Computed values

* SnSiO4 (P4122): HSE06 formation energy from the elements -2.1 eV atom⁻¹
* PbMo6C3Ge4 (No. 160): r²SCAN V/N 16 Å3/atom
* TiCu3 (No. 221): HSE03 (remark: doubtful) V/N 14 Å3/atom
* HfTiIn4Al6 (I-42m): GGA-PBEsol V/N 19 Å3/atom
* SrMnZnP (No. 129): HSE06 (remark: doubtful) V/N 24 Å3/atom
* CsMg3CdSb3 (No. 25): r²SCAN theoretical minimum direct energy gap 0.984 eV
* CBrN (No. 59): evGW@r2SCAN theoretical minimum direct energy gap 9.759 eV
* LiRuO3 (R-3m): MACE-MPA-0 (machine-learned potential) V/N 13 Å3/atom
* hexagonal LiO (No. 194): DD-r2SCANH theoretical band gap E_g 6.6 eV; vs observed: optical gap 3.0 eV (powder, 295 K, UV/Vis diffuse reflectance)
* CsPbI3 (Cmcm): r²SCAN lowest photon energy hν with α ≥ 10 μm⁻¹ 2.973 eV, spectral reflectance at 589 nm 17.11 %, refractive index at a wavelength of 589 nm 2.411, optical constant k at λ = 589 nm 0.000, refractive index at a wavelength of 193 nm 1.818, optical constant k at λ = 193 nm 0.625; vs observed: CsPbI3 (phase not stated): refractive index 2.46 (at 435 nm)
* PtMoSe4 (No. 12): rev-vdW-DF2 formation energy from the elements -0.3 eV atom⁻¹
* KLiCd3O4 (No. 8): MACE-MPA-0+D3(BJ) (machine-learned potential) formation energy from the elements -1.4 eV atom⁻¹